{"formula": "β-cristobalite AlPO4", "sg": "F-43m", "observed": "AlPO4 (P3121): volume 12.89 Å³/atom (diffraction)", "xc": "DFT (PBE)", "volume [Å³ per atom]": 18.0}
{"formula": "cubic CaHfF6", "xc": "hybrid DFT (HSE06)", "volume [Å³ per atom]": 19.4}
{"formula": "NaSrBiO3", "sg": "Cc", "xc": "r2SCAN+rVV10", "volume [Å³ per atom]": 16.1}
{"formula": "Li7NiN2", "sg": "R-3m", "xc": "DFT (r2SCAN)", "volume [Å³ per atom]": 13.8}
{"formula": "Sr3YCrTc3O12", "sg": "P1", "xc": "r2SCAN+U", "volume [Å³ per atom]": 12.0}
{"formula": "CsOsO3F3", "sg": "R-3m", "xc": "r2SCAN+rVV10", "volume [Å³ per atom]": 18.3}
{"formula": "Li3PS4", "sg": "Cmc21", "xc": "r2SCAN+rVV10", "volume [Å³ per atom]": 19.6}
{"formula": "Na3Mn2NiP3", "sg": "P4/nmm", "xc": "DFT (r2SCAN)", "volume [Å³ per atom]": 17.8}